Formula; Symmetry; System; measured; Theory; Remark; Result
Ni4Ag3; I4/mmm; -; -; BEEF-vdW; -; E_f 0.17 eV/atom
Nb3W4Mo; I4/mmm; under an applied pressure of 10 GPa; -; r2SCAN; -; electronic density of states near the Fermi level (within about 0.4 eV) 0.482 states/eV per atom
Ni3Cu5; P4mm; -; -; PBEsol; -; volume per atom 11.0 Å^3/atom
BaSrCa2Bi2O; I4mm; on the lattice of BaSrCa2Sb2O; -; DSH; -; computed minimum vertical band gap 1.068 eV
Fe2AgGa3; P4/mmm; AFM, alternating (110) planes; -; PBEsol; -; net magnetic moment μ 0.00 μ_B/atom
LaCoZn3; Pm-3m; -; -; SCAN; -; "electronic density of states near the Fermi level (within about 0.2 eV) 0.621 states/eV per atom; spin polarization near the Fermi level -5.65 %; maximum local spin moment 1.175 μB"
Tl2SeCl4Br2; I4/mmm; (001)-plane biaxial strain: -3%; -; PET-OMat-S (machine-learned potential); -; volume per atom 29.5 Å^3/atom
RhSb2; P2_1/c; [100] axis strained uniaxially by -1.2%; unstrained RhSb2 (P21/c): volume 21.58 Å³/atom (diffraction); N12; -; volume per atom 21.1 Å^3/atom
LiTaOsSn; F-43m; -; -; MS0; -; computed VBM–CBM gap 0.63 eV
CrHgO2; R-3m; parallel spin alignment; -; PBEsol; -; net magnetic moment μ 0.59 μ_B/atom
Zn6S5Se; R3m; -; -; r2SCAN; -; average electron effective mass 0.18 m0
Ti10TaNb; C2/m; -; -; LDA; -; computed VBM–CBM gap 0.00 eV
Mo4Al; I4/m; -; -; PET-OMat-S (machine-learned potential); -; bulk modulus B 216 GPa
HfTi2Pt4Sb4; Ama2; -; -; r2SCAN; -; E_f -0.92 eV/atom
Fe3Co4Pd3; P3m1; -; -; r2SCAN; -; volume per atom 12.6 Å^3/atom
CdSnGeO5; C2/c; -; -; SevenNet-l3i5 (machine-learned potential); -; E_f -1.52 eV/atom
Ru2Al3; I4/mmm; -; -; PET-OMAD-S (machine-learned potential); -; volume per atom 13.4 Å^3/atom
Hf4MnCu; P4/mmm; -; -; PBEsol; -; E_f -0.08 eV/atom
PbSnSeTe; P4mm; +1.5% uniaxial strain along [001]; -; PET-MAD-S 1.6 (machine-learned potential); -; volume per atom 32.0 Å^3/atom
Hf4TiV; Amm2; -; -; N12; -; "electronic density of states near the Fermi level (within about 0.2 eV) 1.751 states/eV per atom; spin polarization near the Fermi level -15.77 %; maximum local spin moment 1.026 μB"
Ag2GeSSe2; Cmc2_1; (001)-plane biaxial strain: -2.4%; -; HSE06; -; "distance from Ag to its farthest first-shell neighbor 2.711 Å; lattice strain perpendicular to the (001) planes 2.112 %"
CuIn2PtO6; R3; lattice fixed to that of CuBi2PtO6; -; PBEsol; -; net magnetic moment μ 0.10 μ_B/atom
Cr2N; P42/mnm; -; Cr2N (P-31m): density 6.51 g/cm³ (X-ray density); r2SCAN; -; "calculated density 6.777 g/cm^3; nearest-neighbor distance averaged over all atoms 1.882 Å; unit cell dimension a 4.592 Å; lattice parameter c 2.742 Å; shortest distance between chromium and a neighbouring atom 1.882 Å"
CrCoCuIn; P4/nmm; -; -; r2SCAN-L; doubtful: it includes the strain energy of another functional's geometry; E_f 0.17 eV/atom
Sr3AsClBr2; P4/mmm; -1% biaxial strain in the (001) plane; -; WC; -; computed VBM–CBM gap 1.42 eV
XeCl2; I4/mmm; -; -; r2SCAN+D4; -; volume per atom 44.0 Å^3/atom
Cs2NaFeBr6; Fm-3m; -; -; PBEsol; not the ground state; bulk modulus B 19 GPa
Ti2Ni3Cu3; R32; -; -; MACE-MPA-0 (machine-learned potential); -; "elastic stiffness coefficient c44 63.65 GPa; Poisson's ratio from the Hill-averaged bulk and shear moduli 0.369; polycrystalline longitudinal sound velocity 5.389 km/s; transverse wave speed cT in a polycrystalline solid 2.453 km/s; θD from the mean sound velocity 353.6 K"
InLaGe2O7; C2/m; -; -; MACE-MPA-0 (machine-learned potential); -; E_f -2.28 eV/atom
PbMgSeTe; P2/m; -; -; PET-OMat-S (machine-learned potential); -; frequency of the lowest Γ-point optical mode (negative values denote imaginary frequencies) -49.46 1/cm
LaNa2BiS4; P2/m; -; -; r2SCAN; -; E_f -1.52 eV/atom
Cd4SSe2Te; R3m; -; -; PET-MAD-S 1.6 (machine-learned potential); -; bulk modulus B 47 GPa